Simulation summary

Cd₄SeTe₃ [Pmm2] by r²SCAN+rVV10 → hole effective mass (harmonic mean over directions) 0.211 m_e
NbHfN₂ [P6̄m2] by GGA-PBEsol → mean atomic volume 11.1 Å³/atom
Al₃Ga₃As₂Sb₄ [Cm] by SCAN (remark: doubtful: it includes the strain energy of another functional's geometry) → formation energy per atom -0.25 eV per atom
Ge₃Si [P6₃mc], under biaxial strain of -1.6% in the (0001) plane by HSEsol → theoretical band gap 0.73 eV
Ru₄GeSi₃ [R3], +3.6% (112̄0) biaxial strain, out-of-plane dimension fixed by r²SCAN0 (remark: doubtful: the step to a band edge, which was taken from another method's bands, may not hold here) → theoretical lowest direct bandgap 1.431 eV
cesium chloride [Pm3̄m], fixed CsBr cell by GGA-PBE → average nearest-neighbor distance 3.805 Å, average nearest-neighbor distance at the 8-coordinate Cl site 3.805 Å
TiHfFe₂O₆ [R3], at 4.5 GPa by r²SCAN → density of states within about 0.2 eV of the Fermi energy 0.641 states/eV per atom, electron spin polarization in an energy window around EF -41.61 %, largest atomic spin magnetic moment 2.292 μ_B
CuTa [C2/m], -1.5% uniaxial strain parallel to [100] by GGA-PBE → theoretical band gap 0.00 eV
TiSn₄S₂Se₈ [P3m1] by r²SCAN (remark: doubtful) → effective mass of electrons 0.45 m_e
Al₃Cu [Pm3̄m] by GGA-PBE → formation energy per atom -0.05 eV per atom
lanthanum orthotellurate [R3̄] by GGA-PBEsol → theoretical lowest direct bandgap 3.972 eV [experiment: La2TeO6 (P212121): optical gap 4.3 eV (roughly, at an unstated temperature, from a diffuse-reflectance Tauc plot, on a powder)]
CuCo₄ [Cm], -3% uniaxial strain parallel to [100] by GGA-PBEsol (remark: doubtful) → strain energy per atom 7.889 meV per atom
La2GeSiO7 [Cm] by GGA-PBEsol (remark: without LO-TO splitting) → highest phonon wavenumber at q = 0 (without LO–TO splitting) 952 1/cm
MnCd₂OF₄ [Cmcm] by PBE+U → mean atomic volume 16.7 Å³/atom
LiVCl4 [I41md] by GGA-PBE (remark: doubtful) → density of states within about 0.4 eV of the Fermi energy 0.506 states/eV per atom, electron spin polarization in an energy window around EF 100 %
Bi₁₀Hf₃Mg₂Ba₃ [Amm2] by PET-OMat-S (machine-learned potential) → mean atomic volume 30.9 Å³/atom